| formula | symmetry | case | functional | remark | result | observed |
|---|---|---|---|---|---|---|
| distorted antiperovskite Ca3NAs | - | +1% biaxial strain in the (010) plane | GGA-PBEsol | - | strain energy 1.759 meV/atom; half-trace of the in-plane stress tensor (compression negative) 1.371 GPa | - |
| PbHg4S5 | Imm2, orthorhombic | +2% biaxial strain in the (100) plane, other dimensions held | LDA | - | harmonic mean of the directional hole effective masses 1.804 m₀ | - |
| MnPdNi6 | P4/mmm, tetragonal | - | PET-OMat-S (machine-learned potential) | - | cell volume per atom 11.6 A^3/atom | - |
| InGa2Al2N5 | R3m | -1.6% biaxial strain in the (11-20) plane | r²SCAN | - | harmonic mean of the directional hole effective masses 0.705 m₀; strain energy 7.838 meV/atom; half-trace of the in-plane stress tensor (compression negative) -6.558 GPa | - |
| KIn2CSb | P4mm | -1.5% biaxial strain in the (001) plane | GGA-PBE | doubtful | DOS near EF (about ±0.2 eV) 0.329 states/eV per atom | - |
| ZnTe (zinc telluride) | F-43m, cubic | +0.5% biaxial strain in the (001) plane | GGA-PBE | - | calculated density 5.405 g/cm3; avg. NN distance rNN 2.680 angstrom; d_min(Zn–first shell) 2.680 angstrom; maximum distance from Zn to its first-shell neighbors 2.680 angstrom; strain perpendicular to the (001) plane -0.533 % | unstrained ZnTe (F-43m): density 5.51 g/cm³ (300 K) |
| TiPtS4 | P2/m, monoclinic | - | HSEsol | - | calculated lowest direct band-gap energy E_dir 1.125 eV | - |
| ZrN (zirconium mononitride) | P63/mmc, hexagonal | started as wurtzite | GGA-PBE | doubtful: it includes the strain energy of another functional's geometry | ΔE relative to the NiAs-type structure -196.1 meV/atom | - |
| CrTi3HfN5 | I4mm, tetragonal | - | GGA-PBEsol | - | calculated density 7.618 g/cm3; avg. NN distance rNN 2.058 angstrom; unit cell dimension a 3.021 angstrom; lattice parameter c 21.21 angstrom; average distance from the Hf site to its 6 nearest neighbors 2.153 angstrom | - |
| cubic monostrontium ruthenate | Pm-3m, cubic | - | GGA-PBE | - | DOS near EF (about ±0.2 eV) 0.481 states/eV per atom; spin polarization near the Fermi level 1.25 %; highest spin magnetic moment among all atomic sites 1.157 μB | SrRuO3 (Pnma): ordered moment 1.4 μB (for Ru, neutron powder diffraction) |
| ordered Ga0.5Al0.5Bi | P-4m2, tetragonal | +2% uniaxial strain along [001] | r²SCAN | - | strain energy 1.814 meV/atom; uniaxial stress (+ tensile, − compressive) 0.939 GPa | - |
| ZnGeO3 (zinc metagermanate) | R3m, rhombohedral | - | vdW-DF-C09 | - | cell volume per atom 11.4 A^3/atom | - |
| HfTaV4N6 | P3m1 | -0.8% biaxial strain in the (10-10) plane | SevenNet-0 (machine-learned potential) | - | strain energy -5.643 meV/atom; half-trace of the in-plane stress tensor (compression negative) -0.009 GPa | - |
| Co2NCl | P3m1 | - | GGA-PBE | doubtful | DOS near EF (about ±0.2 eV) 0.932 states/eV per atom; Fermi-surface average of vF 1.523 10⁵ m/s; spin polarization near the Fermi level -36.47 %; highest spin magnetic moment among all atomic sites 1.592 μB | - |
| ordered Cd0.5Mg0.5Cl2 | C2/m, monoclinic | - | PET-OMAD-S+D3(BJ) (machine-learned potential) | - | GH 13.38 GPa; E_Hill 34.12 GPa | - |
| hexagonal Sb2Ge2Te5 | P-3m1 | - | rev-vdW-DF2 | - | cell volume per atom 30.1 A^3/atom | - |